BaPt3 in R-3m (-1.5% uniaxial strain along [11-20]) was studied in MACE-MPA-0 (machine-learned potential), where its E_strain equals 3.345 meV atom⁻¹ and its applied uniaxial stress (σ > 0 for tension) equals -2.857 GPa.
solid hydrogen peroxide (HO) in No. 92 (biaxially strained by +2.4% in the (110) plane) was studied in DFT-LDA (remark: without LO-TO splitting), where its highest phonon wavenumber at q = 0 (without LO–TO splitting) equals 2547 cm⁻¹.
Within SevenNet-l3i5 (machine-learned potential), V5Pt in No. 65 (remark: without LO-TO splitting) is found to have a highest phonon wavenumber at q = 0 (without LO–TO splitting) of 267 cm⁻¹.
Ir2MnAl in No. 123 was studied in hybrid DFT (HSE06), where its calculated electronic band gap equals 0.0 eV.
Within optB86b-vdW, Al3SnCu2 in No. 42 is found to have a DOS near EF (about ±0.4 eV) of 0.279 states/eV per atom and an enthalpy of mixing ΔH_mix from the I4/mcm end members Al2Cu and Sn2Cu of 47.32 meV atom⁻¹.
MgCdS2 in R3m (+0.5% uniaxial strain along [0001]) was studied in DFT (PBEsol), where its E_strain equals 0.092 meV atom⁻¹ and its applied uniaxial stress (σ > 0 for tension) equals 0.339 GPa.
Within r2SCAN+D4, Na2LiAg2AuC6 in No. 5 (remark: doubtful) is found to have a me* of 0.37 m_e.
Ta6PtAg in No. 200 was studied in hybrid DFT (HSE06) (remark: doubtful: it includes the strain energy of another functional's geometry), where its formation energy from the elements equals -0.1 eV/atom.
YMnFeAl2C in No. 47 was studied in DFT-LDA, where its DOS near EF (about ±0.4 eV) equals 0.704 states/eV per atom, its electron spin polarization in an energy window around EF equals -11.94 % and its maximum local spin moment equals 0.265 Bohr magnetons.
Within DFT (PBEsol), Zr3TiV2C6 in P3m1 is found to have an elastic stiffness constant C33 of 470.5 GPa, an elastic stiffness constant C44 of 191.0 GPa, a Hill-averaged Poisson ratio of 0.230, a polycrystalline P-wave velocity of 8.846 km/s, an isotropic aggregate VS of 5.239 km/s and a Debye temperature ΘD from the average sound velocity of 779.2 K.
Ta2Mn in No. 140 was studied in hybrid DFT (HSE06), where its volume per atom equals 17 Å^3/atom.
Within hybrid DFT (HSE06), Mg2PbSiSb4 in No. 82 is found to have a volume per atom of 33 Å^3/atom.
Within r2SCAN+D3(BJ)-ATM, RbLiGeF6 in No. 149 (fixed CsLiGeF6 cell) is found to have a lowest zone-center optical phonon frequency (negative if imaginary) of 52.35 cm⁻¹, an average electronic part of the relative permittivity of 1.813, a n∞ (orientational average) of 1.347 and a birefringence n∥ − n⊥ relative to the optic axis of -0.003.
Within DFT (r2SCAN), WMo2 in Cmcm is found to have a DOS near EF (about ±0.2 eV) of 0.517 states/eV per atom, a polarization-averaged intraband plasma energy of 7.670 eV and a directionally averaged resistivity–mean free path product of 7.668 10⁻¹⁶ Ω m².
Within hybrid DFT (HSE06), alpha-LiGaO2 in No. 166 is found to have a volume per atom of 9 Å^3/atom. In the lab, LiGaO2 (Pna21) shows a volume of 10.75 Å³/atom (diffraction).
Au2SbAsS4 in No. 1 was studied in hybrid DFT (HSE06), where its calculated direct band gap equals 2.341 eV.
Within DFT (PBEsol), Zn5NiO6 in No. 12 ([100]–[010] shear strain: +1.5%) is found to have a net spin moment of 0.2 μ_B/atom.
LaCdSi in No. 109 was studied in DFT (PBEsol), where its elastic stiffness constant C33 equals 154.2 GPa, its elastic stiffness constant C44 equals 46.74 GPa, its Hill-averaged Poisson ratio equals 0.245, its polycrystalline P-wave velocity equals 4.666 km/s, its isotropic aggregate VS equals 2.712 km/s and its Debye temperature ΘD from the average sound velocity equals 309.4 K.
Within DFT (PBEsol), LaScSe2 in No. 123 is found to have a directionally averaged resistivity–mean free path product of 11.16 10⁻¹⁶ Ω m², a (ρλ)_ab of 11.37 10⁻¹⁶ Ω m², a ρλ along the c-axis of 10.76 10⁻¹⁶ Ω m² and a Hill-averaged Poisson ratio of 0.330.
Within PET-OMat-S (machine-learned potential), YCuNiGe2 in I-4m2 is found to have a bulk elastic modulus of 110 GPa.
InSbS in No. 11 was studied in DFT (PBEsol), where its bulk elastic modulus equals 30 GPa.
Within hybrid DFT (HSE06), In4BAs5 in Imm2 is found to have a calculated electronic band gap of 0.4 eV.
Ga2Al2PAs3 in Fmm2 (-0.75% biaxial strain in the (001) plane) was studied in r2SCAN+D4, where its volume per atom equals 22 Å^3/atom.
MoPt4 in No. 87 was studied in DFT (r2SCAN) (remark: without LO-TO splitting), where its highest phonon wavenumber at q = 0 (without LO–TO splitting) equals 171 cm⁻¹.